Calculated properties

- xenotime-type LuPO₄, uniaxially strained by +3% along [001]: GGA-PBEsol calculated band gap 5.80 eV [observed: unstrained LuPO4 (I41/amd): optical gap 8.6 eV (host exciton creation energy)]
- LiCa₂AsO (P4/mmm), with the lattice vectors of LiCa₂PO: CAM-B3LYP calculated smallest direct gap 3.672 eV
- TiMoVCrC₂ (P4mm): MACE-MPA-0 (machine-learned potential) shear modulus (Hill average) 146.6 GPa, Young's modulus (Hill average) 370.5 GPa, elastic constant C11 480.3 GPa, elastic constant C12 234.9 GPa, elastic constant C13 131.3 GPa, elastic constant C33 423.9 GPa
- BeCd₂STe₂ (Cm): B3LYP calculated band gap 2.22 eV
- RbScF₂Br₂ (P4/mmm): GGA-PBEsol highest zone-centre vibration of the computed cell 548.7 cm⁻¹
- IrPt₄ (I4/m): GGA-PBEsol volume 14.8 Å³ per atom
- CsYHgF₆ (P312), +2% axial strain along [0001] at fixed cross-section: GGA-PBEsol static dielectric constant 7.5
- MoPt₃Al₂ (P4/mmm): PBEsol+SOC density of states within about 0.2 eV of the Fermi level 0.496 states/eV per atom
- AlAsO₄ (Cmcm): HSE06 calculated band gap 5.03 eV
- CuAl₂O₄ spinel: SOGGA net magnetic moment 0.14 μB per atom
- Zn₃S₂Se (P3m1): GGA-PBEsol lowest optical phonon at the zone centre (negative if imaginary) 57.09 cm⁻¹, mean lattice thermal conductivity at 300 K 17.70 W/(m K), lattice thermal conductivity across the c axis at 300 K 18.67 W/(m K), lattice thermal conductivity along the c axis at 300 K 15.77 W/(m K), mean lattice thermal conductivity at 300 K with a single isotope of each element 18.62 W/(m K)
- PtRh₃ (P4/mmm), with the lattice vectors of PtAu₃: GGA-PBEsol density of states within about 0.2 eV of the Fermi level 1.873 states/eV per atom, mean Fermi velocity 3.149 10⁵ m/s, Drude plasma energy (mean over directions) 6.768 eV, Drude plasma energy (in the basal plane) 7.042 eV, Drude plasma energy (along c) 6.183 eV, resistivity times mean free path, ρλ (mean over directions) 4.673 10⁻¹⁶ Ω m²
- Ga₂TaAsO₈ (Cmmm): SevenNet-l3i5 (machine-learned potential) formation energy -1.87 eV per atom
- IrRhIn2 (P4/mmm): LDA density of states within about 0.4 eV of the Fermi level 0.442 states/eV per atom, energy of mixing from RhIn and IrIn in the Pm-3m structure -9.541 meV/atom
- K₂Li₂ZrSe₄ (C222): PET-OMAD-S (machine-learned potential) highest zone-centre vibration of the computed cell 434.3 cm⁻¹
- CsKTiF₆ (P312): r²SCAN density 2.834 g/cm³, mean distance to the nearest neighbour 2.087 Å, lattice constant a 6.255 Å, mean distance from the Ti site to its 6 nearest neighbours 1.877 Å
- Ti2N2O (Fmmm): r²SCAN highest zone-centre vibration of the computed cell 874.1 cm⁻¹
- RbKAu2SeS (Amm2): HSE06 calculated smallest direct gap 3.103 eV
- MgCdSi₂Sb₃P (P1): r²SCAN (remark: doubtful) static dielectric constant 13.8
- Pb4SeS2Te (Cmmm): r²SCAN (remark: doubtful: the cell and its end members may not have kept one structure) energy of mixing from Pb4Se3Te and Pb4S3Te in the Cmmm structure 19.09 meV/atom
- YMg2SbO6 (R3): r²SCAN density 5.050 g/cm³, mean distance to the nearest neighbour 2.027 Å, lattice constant a 5.313 Å, lattice constant c 14.34 Å, mean distance from the Mg site to its 3 nearest neighbours 2.043 Å
- CoMo₃ (Immm), uniaxially strained by -0.5% along [001]: GGA-PBEsol density of states within about 0.2 eV of the Fermi level 1.082 states/eV per atom, mean Fermi velocity 3.410 10⁵ m/s, spin polarisation near the Fermi level -25.39 %, largest spin moment on one atom 1.047 μB, energy relative to the unstrained cell 0.277 meV/atom, uniaxial stress, positive in tension -1.071 GPa
- Sr₄N₂HI (R-3m): HSE06 calculated band gap 2.90 eV
- AgSbTe (C2/m): GGA-PBEsol density of states within about 0.2 eV of the Fermi level 0.277 states/eV per atom, shear modulus (Hill average) 14.06 GPa, Young's modulus (Hill average) 37.76 GPa, Poisson's ratio (Hill average) 0.343, longitudinal speed of sound in a polycrystal 2.816 km/s, transverse speed of sound in a polycrystal 1.378 km/s